Computed values

r²SCAN gives MgGeN2 [I-42d] (-1.2% biaxial strain in the (110) plane) an energy relative to the unstrained cell of 3.459 meV/atom and a mean in-plane stress, positive in tension of -3.682 GPa.
LDA gives AgGaSe2 [P42/m] a volume of 27 Å³ per atom. Experiment gives AgGaSe2 (I-42d) a volume of 24.42 Å³/atom (diffraction).
BLYP predicts that the La-Ni-Ag compound LaNi₂Ag₃ [P6/mmm, no. 191] has an energy of formation of -0.1 eV per atom.
GGA-PBEsol gives ordered In₀.₇₅Al₀.₂₅P₀.₇₅Sb₀.₂₅ [Pmm2, no. 25] (same cell size and shape as In₃AlAs₃Sb) a lowest optical phonon at the zone centre (negative if imaginary) of 61.09 cm⁻¹.
HSE gives AgAsGa₂Te₂ [I-4m2, no. 119] (remark: without LO-TO splitting) a top optical phonon of 252 cm⁻¹.
HSE gives MgVO₃ (magnesium vanadium oxide) [Cmcm, no. 63] (under biaxial strain of -0.8% in the (100) plane) a net moment of 0.2 μB per atom.
TM predicts that Sc₂S (scandium sulfide) [P-3m1, no. 164] (uniaxial [1-100] strain of +3.6%) has a volume of 21 Å³ per atom.
MS2 gives CrB-type SiY (ε = -4.5% along [010], all other strain components zero) a density of states within about 0.2 eV of the Fermi level of 0.496 states/eV per atom and a mean Fermi velocity of 4.590 10⁵ m/s.